formula & symmetry & system & functional & remark & ω$_{max}$(Γ) [cm-1] & lab value \\
\hline
NiGe & P4/nmm & (110) in-plane biaxial strain of -1.5% & PET-MAD-S 1.6 (machine-learned potential) & without LO-TO splitting & 324 & - \\
ordered Sc$_{0.25}$Ga$_{0.25}$Al$_{0.5}$N & Cmmm & - & DFT-PBEsol & without LO-TO splitting & 734 & - \\
Rb$_{2}$PbO$_{3}$ & Cmc2$_{1}$ & - & DFT-PBEsol & without LO-TO splitting & 578 & - \\
Rb$_{2}$AuCuTe$_{2}$ & P$\bar{6}$m2 & - & DFT-r2SCAN & without LO-TO splitting & 125 & - \\
Nb$_{2}$Ni$_{3}$Co & R$\bar{3}$m & pressurized to 10 GPa & PET-MAD-S 1.6 (machine-learned potential) & without LO-TO splitting & 410 & - \\
ordered WTiS$_{3.5}$Se$_{0.5}$ & P3m1 & - & r2SCAN+D3(BJ) & without LO-TO splitting & 427 & - \\
Cd$_{2}$OS & P3m1 & pressurized to 0.5 GPa & DFT-PBEsol & without LO-TO splitting & 415 & - \\
InGaNAs & Pm & - & DFT-r2SCAN & without LO-TO splitting & 533 & - \\
MgTe & P42/mnm & - & DFT (LDA) & without LO-TO splitting & 282 & - \\
Al$_{2}$B$_{3}$P$_{5}$ & Imm2 & - & DFT-r2SCAN & without LO-TO splitting & 729 & - \\
ZnO & P3m1 & (0001) in-plane biaxial strain of +2.4% & Tersoff (force field) & without LO-TO splitting & 634 & ZnO (P63mc): highest zone-centre phonon 552 cm⁻¹ (the silent B1 mode, at 10 K, by inelastic neutron scattering, on a single crystal) \\
EuOH & R$\bar{3}$m & - & DFT-r2SCAN & without LO-TO splitting & 928 & - \\
GaB$_{3}$Sb$_{2}$As$_{2}$ & Cm & +2% axial strain in the [010] direction & DFT-PBEsol & without LO-TO splitting & 622 & - \\
Sr3Sc2O5S & P4/mmm & - & r2SCAN+D3(BJ)-ATM & without LO-TO splitting & 748 & - \\
ZnScTlSSe$_{3}$ & P1 & - & DFT-PBEsol & without LO-TO splitting & 339 & - \\
Rh3Sn & Pm-3m & - & MACE-MPA-0 (machine-learned potential) & without LO-TO splitting & 194 & - \\
Sr$_{2}$CdAsSb & Cmc2$_{1}$ & (010) in-plane biaxial strain of +1.5% & DFT-HSE06 & without LO-TO splitting & 161 & - \\
AlB2 & P6/mmm & -1.2% uniaxial strain along [11-20] & DFT-HSE06 & without LO-TO splitting & 1043 & unstrained AlB2 (hexagonal AlB2-type, P6/mmm): highest zone-centre phonon 980 cm⁻¹ (Raman scattering) \\
TiZr4S3Se7 & P3m1 & - & r2SCAN+D3(BJ) & without LO-TO splitting & 331 & - \\
Zr$_{3}$PtSe$_{8}$ & P$\bar{3}$m1 & pressurized to 6 GPa & GFN1-xTB (tight binding) & doubtful: it relaxed to a cell whose proportions differ from the given one's by over 8%; without LO-TO splitting & 239 & - \\
FeCr$_{2}$S$_{4}$ & C2/m & - & DFT-r2SCAN & without LO-TO splitting & 446 & FeCr2S4 (cubic spinel, Fd-3m): highest zone-centre phonon 380 cm⁻¹ (single crystal, FIR reflectivity) \\
Cd$_{3}$Zn$_{3}$S$_{5}$Se & P3m1 & - & Stillinger-Weber (force field) & without LO-TO splitting & 445 & - \\
cubic InN & - & (001) in-plane biaxial strain of +2.4% & DFT-PBEsol & without LO-TO splitting & 448 & InN (F-43m): highest zone-centre phonon 457 cm⁻¹ (film, Raman scattering) \\
MnGa$_{2}$Sn$_{6}$ & P$\bar{6}$2m & - & DFT-PBEsol & not the ground state; without LO-TO splitting & 198 & - \\